Task: estimate the PBEsol result for the point defect O_F (4-fold site) in CdSrF₄ (space group R3̄m) (1 of 16 replaced).
Answer: net spin magnetic moment per cell 1 μB and highest spin magnetic moment among all atomic sites 0.760 μB

Q: What does r2SCAN+SOC give for the point defect P_C in WNb₄CN₄ (space group P3m1) (1 of 4 replaced)?
A: The DOS near E_F (about ±0.4 eV) is 0.189 states/eV per atom.

Q: What does PBE+D3(BJ) give for the (100) surface plane of beta-AlGaO₃ (thickness t = 11.8 Å)?
A: The electron affinity χ is 3.8 eV.

Q: What does PBE give for the (010) surface plane of CuAgCs₂O₂ (space group C2/m) (thickness t = 5.9 Å)?
A: The valence band maximum below the vacuum level is 2.2 eV.

Q: What does PBE+D3(BJ) give for the point defect v_Se⁰ (next to 3 Ta) in TiTaSe₄ (space group P6̄m2) (supercell size: 24 atoms)?
A: The DOS near E_F (about ±0.4 eV) is 0.455 states/eV per atom.

Task: estimate the r2SCAN+D3(BJ)-ATM result for the (010) surface plane of GeSiO₄ (space group P2₁/c) (thickness t = 4.4 Å).
Answer: surface energy γ 1.3 J m⁻²

Task: estimate the PET-OMAD-S (machine-learned potential) result for CuGaSeTe (space group Cc).
Answer: enthalpy of formation -0.3 eV atom⁻¹

Experiment gives BeZrSi (P63/mmc) a = 3.71, c = 7.19 Å (filled NiAs type, X-ray diffraction) and a density of 4.95 g/cm³ (filled NiAs type, X-ray diffraction).
Q: What does PBEsol give for BeZrSi (space group P6₃/mmc)?
A: The lattice parameter a is 3.714 Å, the cell parameter along the c axis is 7.160 Å, the ρ_calc is 4.981 g cm⁻³, the nearest-neighbor distance averaged over all atoms is 2.361 Å and the shortest interatomic contact is 2.145 Å.

Task: estimate the PBE result for the (112̄0) surface plane of Ti₂NO (space group R3̄m) (thickness t = 6.0 Å).
Answer: DOS near E_F (about ±0.2 eV) 0.829 states/eV per atom

Task: estimate the PBE result for an ultrathin sheet of Ge₄H.
Answer: lattice parameter a 4.072 Å and vertical distance between the top and bottom atoms 13.81 Å

Task: estimate the r²SCAN result for the (010) surface plane of LiNa₅C₆ (space group Imm2) (thickness t = 12.1 Å).
Answer: nearest-neighbor distance averaged over all atoms 1.876 Å, distance between the top and bottom atomic planes of the slab 10.05 Å and shortest interatomic contact 1.250 Å

Q: What does vdW-DF2 give for Janus PtSeS (space group P3m1)?
A: The DOS near E_F (about ±0.4 eV) is 0.173 states/eV per atom.

Experiment gives bulk GaN (zincblende, F-43m) a band gap of 3.3 eV (0 K).
Task: estimate the PBE result for the (110) surface of zinc-blende GaN (space group F-43m) (14.6 Å film).
Answer: calculated bandgap 1.7 eV

Q: What does PBE give for the (010) surface of Mg3NiC4 (space group Immm) (8.6 Å film) (remark: doubtful: it includes the strain energy of another functional's geometry)?
A: The surface energy γ is 0.5 J m⁻².

Q: What does PBE0 give for the point defect v_Si⁰ in TiSiN₂O (space group Cc) (supercell size: 30 atoms) (remark: doubtful)?
A: The calculated widest DOS gap near the Fermi level E_F is 2.772 eV.

Task: estimate the r²SCAN result for Mn substituting for W (next to 4 Mo and 4 W) in WMo (space group C2/m) (1 in 12).
Answer: DOS near E_F (about ±0.4 eV) 0.529 states/eV per atom, spin polarization near E_F 8.15 %, net spin magnetic moment per cell 2.98 μB and highest spin magnetic moment among all atomic sites 3.280 μB

Q: What does PBE+D3 give for the point defect Li_Cd in CdMgCl₄ (space group C2/m) (1 of 6 replaced) (remark: doubtful: it includes the strain energy of another functional's geometry)?
A: The substitution energy is 0.3 eV.

Task: estimate the optB88-vdW result for the (100) surface plane of Ir₃V (space group I4/mmm) (thickness t = 9.5 Å) (remark: doubtful: it includes the strain energy of another functional's geometry).
Answer: surface energy γ 3.6 J m⁻²

Q: What does PBE give for the (100) surface of In2AlN3 (space group Cmc21) (10.3 Å film)?
A: The electron affinity χ is 4.4 eV.

Task: estimate the PBEsol result for the (112̄0) surface plane of tantalum monophosphide (TaP) (space group P6̄m2) (thickness t = 8.3 Å).
Answer: work function φ 4.0 eV

As measured, bulk GaInP2 (alloy, F-43m) has a band gap of 1.9 eV (295 K).
Q: What does LDA give for the (112̄0) surface plane of GaInP₂ (space group P3m1) (thickness t = 4.0 Å)?
A: The calculated bandgap is 1.8 eV.

Task: estimate the r²SCAN result for the (001) surface plane of thorium digermanide (ThGe₂) (space group Cmcm) (thickness t = 9.9 Å).
Answer: nearest-neighbor distance averaged over all atoms 2.738 Å, distance between the top and bottom atomic planes of the slab 8.101 Å and shortest interatomic contact 2.488 Å

Task: estimate the PBEsol result for SnSiO4 (space group C2221) (remark: doubtful).
Answer: lattice parameter a 7.209 Å

Q: What does LDA give for the (100) surface plane of Cu₂Y (space group Imma) (thickness t = 8.5 Å)?
A: The work function φ is 4.0 eV.